[optB86b-vdW] Ta5Se8 (P-3m1): largest site-resolved magnetic moment = 0.48 Bohr magnetons, μ_0M_s = 0.06 T, Fermi-level spin polarization magnitude = 39 %, magnetic energy difference ΔE = E_other − EFM (lowest-energy other order) = 14 meV per magnetic atom
[r²SCAN+U] TiV3O8 (P1): largest site-resolved magnetic moment = 0.81 Bohr magnetons, μ_0M_s = 0.25 T, magnetic energy difference ΔE = E_other − EFM (lowest-energy other order) = 1 meV per magnetic atom
[r²SCAN+U] Mg2FeNb2O8 (C2/c) (remark: the magnetic order is undecided): largest site-resolved magnetic moment = 3.43 Bohr magnetons, μ_0M_s = 0.32 T, magnetic energy difference ΔE = E_other − EFM (lowest-energy other order) = 0.0 meV per magnetic atom
[HSE06+D3] 2H-CrS2: largest site-resolved magnetic moment = 2.02 Bohr magnetons, μ_0M_s = 0.00 T
[DFT-r2SCAN] NiFeO3 (R-3): largest site-resolved magnetic moment = 3.22 Bohr magnetons, μ_0M_s = 0.49 T, Fermi-level spin polarization magnitude = 100 %, magnetic energy difference ΔE = E_other − EFM (lowest-energy other order) = -178 meV per magnetic atom
[DFT-r2SCAN] HfTa4Fe6Sb5 (I-4): largest site-resolved magnetic moment = 1.29 Bohr magnetons, μ_0M_s = 0.04 T, magnetic energy difference ΔE = E_other − EFM (lowest-energy other order) = 2 meV per magnetic atom
[DFT-r2SCAN] Ta3Ru2 (P4/nmm) (remark: the magnetic order is undecided): largest site-resolved magnetic moment = 0.41 Bohr magnetons, μ_0M_s = 0.05 T, Fermi-level spin polarization magnitude = 37 %, magnetic energy difference ΔE = E_other − EFM (lowest-energy other order) = 1 meV per magnetic atom
[DFT-r2SCAN] Sr3Ni2O6 (I4/mmm): largest site-resolved magnetic moment = 0.84 Bohr magnetons, μ_0M_s = 0.00 T, Fermi-level spin polarization magnitude = 0.00 %, magnetic energy difference ΔE = E_other − EFM (lowest-energy other order) = -5 meV per magnetic atom
[DFT-r2SCAN] CoNi (I4_1/amd): largest site-resolved magnetic moment = 1.99 Bohr magnetons, μ_0M_s = 1.40 T, Fermi-level spin polarization magnitude = 65 %, magnetic energy difference ΔE = E_other − EFM (lowest-energy other order) = 143 meV per magnetic atom; vs observed: Co0.5Ni0.5 (alloy, Fm-3m): saturation moment per atom 1.14 μB; CoNi (alloy, Fm-3m): ordered moment 1.8 μB (for Co, neutron diffuse scattering)
[DFT-HSE06] KNaNi2O4 (C2/m) (remark: the magnetic order is undecided): largest site-resolved magnetic moment = 0.89 Bohr magnetons, μ_0M_s = 0.00 T, magnetic energy difference ΔE = E_other − EFM (lowest-energy other order) = 0.0 meV per magnetic atom
[r²SCAN+U] Cu2MnTi2O8 (C2/m) (remark: the magnetic order is undecided): largest site-resolved magnetic moment = 2.56 Bohr magnetons, μ_0M_s = 0.00 T, magnetic energy difference ΔE = E_other − EFM (lowest-energy other order) = -11 meV per magnetic atom
[DFT-r2SCAN] YMgGe (P-62m): largest site-resolved magnetic moment = 0.28 Bohr magnetons, μ_0M_s = 0.16 T, Fermi-level spin polarization magnitude = 13 %, magnetic energy difference ΔE = E_other − EFM (lowest-energy other order) = 39 meV per magnetic atom
[r²SCAN+U] FeGeO3 (P-1): largest site-resolved magnetic moment = 3.41 Bohr magnetons, μ_0M_s = 0.00 T, magnetic energy difference ΔE = E_other − EFM (lowest-energy other order) = -15 meV per magnetic atom
[DFT-r2SCAN] LaMn7O12 (Im-3): largest site-resolved magnetic moment = 3.42 Bohr magnetons, μ_0M_s = 1.57 T, Fermi-level spin polarization magnitude = 100 %, magnetic energy difference ΔE = E_other − EFM (lowest-energy other order) = 6 meV per magnetic atom; vs observed: LaMn7O12 (C2/m): net moment 0.2 μB/atom (a remanent moment, at a low temperature, by magnetisation measurements, on a polycrystal); LaMn7O12 (monoclinic quadruple perovskite I2/m, C2/m): ordered moment 3.86 μB (for Mn, 1.5 K, neutron powder diffraction)
[DFT-r2SCAN] Ba2FeO4 (I4/mmm) (remark: the magnetic order is undecided): largest site-resolved magnetic moment = 3.15 Bohr magnetons, μ_0M_s = 0.43 T, Fermi-level spin polarization magnitude = 33 %, magnetic energy difference ΔE = E_other − EFM (lowest-energy other order) = 1 meV per magnetic atom
[DFT-HSE06] CrWO4 (P-42_1m): largest site-resolved magnetic moment = 2.45 Bohr magnetons, μ_0M_s = 0.00 T, magnetic energy difference ΔE = E_other − EFM (lowest-energy other order) = -21 meV per magnetic atom
[r²SCAN+U] CaFe3Ti4O12 (Im-3) (remark: the magnetic order is undecided): largest site-resolved magnetic moment = 3.42 Bohr magnetons, μ_0M_s = 0.67 T, magnetic energy difference ΔE = E_other − EFM (lowest-energy other order) = 0.0 meV per magnetic atom; vs observed: ordered moment 3.78 μB (for Fe, 1.5 K, neutron powder diffraction)
[DFT-r2SCAN] double perovskite Sr2YIrO6 (P2_1/c): largest site-resolved magnetic moment = 0.86 Bohr magnetons, μ_0M_s = 0.17 T, Fermi-level spin polarization magnitude = 100 %, magnetic energy difference ΔE = E_other − EFM (lowest-energy other order) = 12 meV per magnetic atom
[DFT-r2SCAN] Fe7Al6 (P-1): largest site-resolved magnetic moment = 2.77 Bohr magnetons, μ_0M_s = 0.00 T, Fermi-level spin polarization magnitude = 0.00 %, magnetic energy difference ΔE = E_other − EFM (lowest-energy other order) = -4 meV per magnetic atom
[DFT-r2SCAN] Sr3Fe2Nb4O11 (P4/mmm) (remark: the magnetic order is undecided): largest site-resolved magnetic moment = 2.13 Bohr magnetons, μ_0M_s = 0.00 T, Fermi-level spin polarization magnitude = 0.00 %, magnetic energy difference ΔE = E_other − EFM (lowest-energy other order) = -1 meV per magnetic atom
[r²SCAN+U] Ag2NiTeO6 (R3): largest site-resolved magnetic moment = 0.99 Bohr magnetons, μ_0M_s = 0.00 T, magnetic energy difference ΔE = E_other − EFM (lowest-energy other order) = 7.3 meV per magnetic atom
[r²SCAN+U] ordered Hf0.8Ti0.2O (P31m): largest site-resolved magnetic moment = 0.86 Bohr magnetons, μ_0M_s = 0.00 T, magnetic energy difference ΔE = E_other − EFM (lowest-energy other order) = -98 meV per magnetic atom
[r²SCAN+rVV10] Sc2Sb (P4/nmm) (remark: the magnetic order is undecided): largest site-resolved magnetic moment = 0.31 Bohr magnetons, μ_0M_s = 0.07 T, Fermi-level spin polarization magnitude = 11 %, magnetic energy difference ΔE = E_other − EFM (lowest-energy other order) = 2 meV per magnetic atom
[r²SCAN+U] FeMoO3 (R32): largest site-resolved magnetic moment = 3.91 Bohr magnetons, μ_0M_s = 0.00 T, magnetic energy difference ΔE = E_other − EFM (lowest-energy other order) = -275 meV per magnetic atom
[DFT-r2SCAN] FeCo9 (P4/m): largest site-resolved magnetic moment = 2.94 Bohr magnetons, μ_0M_s = 2.06 T, Fermi-level spin polarization magnitude = 62 %, magnetic energy difference ΔE = E_other − EFM (lowest-energy other order) = 149 meV per magnetic atom; vs observed: FeCo9 (Fm-3m): saturation magnetisation 2.011 T
[DFT-r2SCAN] V2CoNi4 (C2/m) (remark: the magnetic order is undecided): largest site-resolved magnetic moment = 1.49 Bohr magnetons, μ_0M_s = 0.19 T, Fermi-level spin polarization magnitude = 6 %, magnetic energy difference ΔE = E_other − EFM (lowest-energy other order) = 1 meV per magnetic atom
[DFT-r2SCAN] NaBa3Ca3 (I4mm): largest site-resolved magnetic moment = 0.11 Bohr magnetons, μ_0M_s = 0.02 T, Fermi-level spin polarization magnitude = 44 %
[DFT-r2SCAN] CoNi2 (Cmcm): largest site-resolved magnetic moment = 2.06 Bohr magnetons, μ_0M_s = 1.23 T, Fermi-level spin polarization magnitude = 69 %, magnetic energy difference ΔE = E_other − EFM (lowest-energy other order) = 96 meV per magnetic atom
[DFT-r2SCAN] Ba3NbO6 (P1) (remark: the magnetic order is undecided): largest site-resolved magnetic moment = 0.53 Bohr magnetons, μ_0M_s = 0.07 T, magnetic energy difference ΔE = E_other − EFM (lowest-energy other order) = 0.0 meV per magnetic atom
[r²SCAN+rVV10] Mg3VS4 (Pm-3m): largest site-resolved magnetic moment = 2.47 Bohr magnetons, μ_0M_s = 0.00 T, magnetic energy difference ΔE = E_other − EFM (lowest-energy other order) = -90 meV per magnetic atom
[DFT-r2SCAN] Co3Zn (Pm-3m): largest site-resolved magnetic moment = 1.87 Bohr magnetons, μ_0M_s = 1.34 T, Fermi-level spin polarization magnitude = 67 %, magnetic energy difference ΔE = E_other − EFM (lowest-energy other order) = 107 meV per magnetic atom
[r²SCAN+U+rVV10] PbMnSBr2 (Pnma): largest site-resolved magnetic moment = 4.42 Bohr magnetons, μ_0M_s = 0.00 T, magnetic energy difference ΔE = E_other − EFM (lowest-energy other order) = -30 meV per magnetic atom